DFT results

Task: estimate the GGA-PBE result for MgHgSe2 (space group R3m, no. 160) (remark: without LO-TO splitting).
Answer: maximum zone-center phonon frequency (no LO-TO splitting) 260 cm^-1

When BaTiO3 (Amm2) at ambient pressure is measured, the highest zone-centre phonon is 532 cm⁻¹ (Raman scattering).
Task: estimate the GGA-PBEsol result for barium titanate (space group Amm2, no. 38) (at 5 GPa) (remark: without LO-TO splitting).
Answer: maximum zone-center phonon frequency (no LO-TO splitting) 506 cm^-1

Measurements on unstrained SiC (3C (zinc blende), F-43m) find a highest zone-centre phonon of 797.5 cm⁻¹ (292 K, FTIR reflectance).
Task: estimate the DFT-LDA result for silicon carbide (space group P-6m2, no. 187) ((0001)-plane biaxial strain: +3.6%, cell clamped out of plane) (remark: without LO-TO splitting).
Answer: maximum zone-center phonon frequency (no LO-TO splitting) 899 cm^-1

Q: What does SevenNet-0 (machine-learned potential) give for ScInN2 (space group P4/mmm) (at 6 GPa) (remark: without LO-TO splitting)?
A: The maximum zone-center phonon frequency (no LO-TO splitting) is 464 cm^-1.

Task: estimate the GGA-PBE result for sodium disilicate (space group P4/mmm, no. 123) (remark: without LO-TO splitting).
Answer: maximum zone-center phonon frequency (no LO-TO splitting) 967 cm^-1

Task: estimate the PET-OMat-S (machine-learned potential) result for Co2AgAl2 (space group R-3m, no. 166) (remark: without LO-TO splitting).
Answer: maximum zone-center phonon frequency (no LO-TO splitting) 297 cm^-1

Q: What does DFT-LDA give for WPt (space group P4/nmm, no. 129) (remark: without LO-TO splitting)?
A: The maximum zone-center phonon frequency (no LO-TO splitting) is 219 cm^-1.

Task: estimate the GGA-PBEsol result for MgZnO2 (space group Pmc2_1, no. 26) (uniaxially strained by +1.6% along [100]) (remark: without LO-TO splitting).
Answer: maximum zone-center phonon frequency (no LO-TO splitting) 549 cm^-1

Q: What does GGA-PBE give for cubic perovskite BaMoO3 (+3% biaxial strain parallel to (110)) (remark: without LO-TO splitting)?
A: The maximum zone-center phonon frequency (no LO-TO splitting) is 499 cm^-1.

Task: estimate the SevenNet-l3i5 (machine-learned potential) result for ZnSnO3 (space group Cm) (remark: without LO-TO splitting).
Answer: maximum zone-center phonon frequency (no LO-TO splitting) 644 cm^-1

Q: What does PET-OMat-S+D3(BJ) (machine-learned potential) give for indium monotelluride (space group C2/m, no. 12) (remark: without LO-TO splitting)?
A: The maximum zone-center phonon frequency (no LO-TO splitting) is 180 cm^-1.

Q: What does EAM (force field) give for TaMo (space group Cmmm, no. 65) (remark: without LO-TO splitting)?
A: The maximum zone-center phonon frequency (no LO-TO splitting) is 224 cm^-1.

As measured, ZnTe (F-43m) has a highest zone-centre phonon of 177 cm⁻¹ (zinc blende, single crystal, 300 K, off-resonance Raman).
Q: What does PET-MAD-S 1.6 (machine-learned potential) give for zincblende zinc telluride (remark: without LO-TO splitting)?
A: The maximum zone-center phonon frequency (no LO-TO splitting) is 179 cm^-1.

Task: estimate the PET-OMAD-S (machine-learned potential) result for MgZnSi2O6 (space group R3, no. 146) (remark: without LO-TO splitting).
Answer: maximum zone-center phonon frequency (no LO-TO splitting) 770 cm^-1

Task: estimate the PBE+D3(BJ) result for cubic Li3Bi (space group Fm-3m) (remark: without LO-TO splitting).
Answer: maximum zone-center phonon frequency (no LO-TO splitting) 372 cm^-1

Q: What does PET-MAD-S 1.6 (machine-learned potential) give for KBiO2 (space group R-3m, no. 166) (at 15 GPa) (remark: without LO-TO splitting)?
A: The maximum zone-center phonon frequency (no LO-TO splitting) is 474 cm^-1.

Q: What does r²SCAN give for SrBr2 (space group P42/mnm) (on the lattice of CaBr2) (remark: without LO-TO splitting)?
A: The maximum zone-center phonon frequency (no LO-TO splitting) is 206 cm^-1.

Q: What does PBE+D3(BJ) give for HgO (space group P3221) (+1.5% uniaxial strain along [1-100]) (remark: without LO-TO splitting)?
A: The maximum zone-center phonon frequency (no LO-TO splitting) is 552 cm^-1.

Task: estimate the PET-OMAD-S (machine-learned potential) result for YSc3Al3N7 (space group R3m, no. 160) (remark: without LO-TO splitting).
Answer: maximum zone-center phonon frequency (no LO-TO splitting) 711 cm^-1

Task: estimate the GGA-PBEsol result for lutetium pyrosilicate (space group P2_1/m, no. 11) (remark: without LO-TO splitting).
Answer: maximum zone-center phonon frequency (no LO-TO splitting) 1033 cm^-1

Task: estimate the MACE-MPA-0 (machine-learned potential) result for Ga2AlSb3 (space group Imm2) (+3% uniaxial strain along [100], other dimensions held) (remark: without LO-TO splitting).
Answer: maximum zone-center phonon frequency (no LO-TO splitting) 271 cm^-1

Task: estimate the MACE-MPA-0 (machine-learned potential) result for MgZn3Se4 (space group Pm) (remark: without LO-TO splitting).
Answer: maximum zone-center phonon frequency (no LO-TO splitting) 274 cm^-1

Q: What does EAM (force field) give for PtAg2Cu3 (space group P4mm, no. 99) (remark: doubtful: it relaxed to a cell whose proportions differ from the given one's by over 8%; without LO-TO splitting)?
A: The maximum zone-center phonon frequency (no LO-TO splitting) is 241 cm^-1.

Task: estimate the rVV10 result for ScPbPCl2 (space group P-6m2, no. 187) (remark: without LO-TO splitting).
Answer: maximum zone-center phonon frequency (no LO-TO splitting) 393 cm^-1